DFT results

We ran PBE+D3(BJ) on a Si atom occupying an In lattice site (site 4 of 4) in trigonal ordered InSe₀.₇₅S₀.₂₅ (P3m1, #156) (1 out of 16) (remark: doubtful: the moment doesn't fit the electron count, so bands are partly filled on this k-mesh) and found that its total spin moment per cell is 0.779 μB and its max. atomic spin moment m_s is 0.051 μB.
When a neutral interstitial H atom in spinel trihafnium tetranitride (28-atom host supercell, N-rich regime) is calculated with DFT (PBE) (remark: doubtful: it includes the strain energy of another functional's geometry), the formation energy E_f is 0.98 eV.
We ran DFT (PBE) on tetragonal CaBe₂Ge₂ (P4/nmm, #129) and found that its DOS near E_F (about ±0.2 eV) is 0.171 states/eV per atom.
We ran DFT (r2SCAN) on a (100)-oriented surface of orthorhombic NbWMoSi₆ (Fmm2, #42) (4.6-Å-thick slab) (remark: doubtful: it includes the strain energy of another functional's geometry) and found that its surface energy is 2.14 J/m2.
When the neutral P self-interstitial in orthorhombic GaAl₅P₆ (C222, #21) (24-site supercell, all Δμ = 0 relative to the elemental phases) is calculated with PW91 (remark: doubtful: it includes the strain energy of another functional's geometry), the formation energy E_f is 3.34 eV.
When a Se atom occupying a S lattice site in tetragonal zirconium silicon sulfide (P4/nmm, #129) (1 out of 8) is calculated with hybrid DFT (HSE06), the computed HOMO-LUMO gap is 0.000 eV.
We ran DFT-LDA on a slab model of the (001) surface of nickel monosilicide (thickness t ≈ 9 Å) and found that its computed VBM–CBM gap is 0.00 eV.
In experiments on SnO2 (Pbcn), the band gap is 3.74 eV (film, optical transmission). We ran rev-vdW-DF2 on alpha-PbO2-type SnO2 (Pbcn) and found that its computed VBM–CBM gap is 0.74 eV.
We ran PET-OMat-S (machine-learned potential) on a (001)-oriented surface of orthorhombic platinum monosilicide (9.0-Å-thick slab) and found that its surface energy is 1.36 J/m2.
We ran TPSS on rhombohedral Al₃InSb₃N (R3m, #160) and found that its mean atomic volume is 24.7 Å^3/atom.
We ran HSE06@PBE on a neutral Se-on-Te antisite defect in trigonal Mg₃Se₂Te (P3̄m1, #164) (periodic cell with 54 atoms) and found that its computed largest spacing between adjacent energy levels near the Fermi level is 1.304 eV and its computed HOMO-LUMO gap is 1.304 eV.
When the (110) surface of AuLiGa (F-43m) (10.6 Å film) is calculated with PBE+D3(BJ), the DOS near E_F (about ±0.2 eV) is 0.442 states/eV per atom.
When monoclinic ordered Sn₀.₅Ge₀.₅Se₀.₅Te₀.₅ (Pm, #6) is calculated with DFT (PBE), the computed VBM–CBM gap is 0.26 eV.
We ran DFT (PBE) on the neutral Ga self-interstitial in trigonal ScInGaN₃ (P3m1, #156) (24-site supercell, all Δμ = 0 relative to the elemental phases) and found that its formation energy E_f is 5.03 eV.
We ran SCAN on a slab model of the (101̄0) surface of cadmium(II) selenide (roughly 8 Å in thickness, outermost Se sites occupied by Te) and found that its E_vac − E_CBM is 4.06 eV.
We ran DFT (PBEsol) on a (111)-oriented surface of cubic ordered Ca₀.₂₅Sr₀.₇₅ (Pm3̄m, #221) (13.6-Å-thick slab) and found that its work function is 2.70 eV.
When a (100)-oriented surface of tetragonal KLiZnS₂ (I4̄m2, #119) (5.9-Å-thick slab) is calculated with MS2, the ionization potential (IP) is 4.57 eV.
When tetragonal YLuN₂ (P4/mmm, #123) is calculated with DFT (PBE), the ρ is 8.638 g/cm³, the ⟨d_NN⟩ is 2.412 Å, the mean interatomic distance between yttrium and its 6 nearest neighbouring atoms is 2.412 Å and the mean interatomic distance between lutetium and its 6 nearest neighbouring atoms is 2.412 Å.
When a neutral Hf vacancy (next to 1 S and 5 Se) in a sheet of HfSSe (27-site supercell, all Δμ = 0 relative to the elemental phases) is calculated with DFT (PBE), the formation energy E_f is 6.11 eV.
We ran revPBE+D3(BJ) on a (100)-oriented surface of orthorhombic ordered Si₀.₅Sn₀.₅ (Imm2, #44) (4.2 Å slab, dangling bonds saturated with H) and found that its E_vac − E_CBM is 2.85 eV.
When a (110)-oriented surface of orthorhombic MnFe₂Ni₃ (Pmmm, #47) (6.1-Å-thick slab) is calculated with DFT (PBEsol) (remark: doubtful), the DOS near E_F (about ±0.2 eV) is 0.992 states/eV per atom.
When a (100)-oriented surface of tetragonal WTiO₄ (I4̄m2, #119) (3.9-Å-thick slab) is calculated with DFT-LDA, the DOS near E_F (about ±0.2 eV) is 0.506 states/eV per atom.
We ran DFT (PBE) on N substituting for O (6-fold site) in SrCu2O3 (Pmmn) (16.7% N) and found that its a is 4.085 Å, its b-axis lattice constant is 11.07 Å, its unit cell dimension c is 3.809 Å, its average bond length at the dopant site (2 nearest neighbors) is 1.831 Å and its change in average atomic volume is 4.155 %.
When SrPbRuFeO6 (F-43m) is calculated with DFT (PBE), the spin polarisation near the Fermi level is 32.36 % and the max. atomic spin moment m_s is 3.729 μB.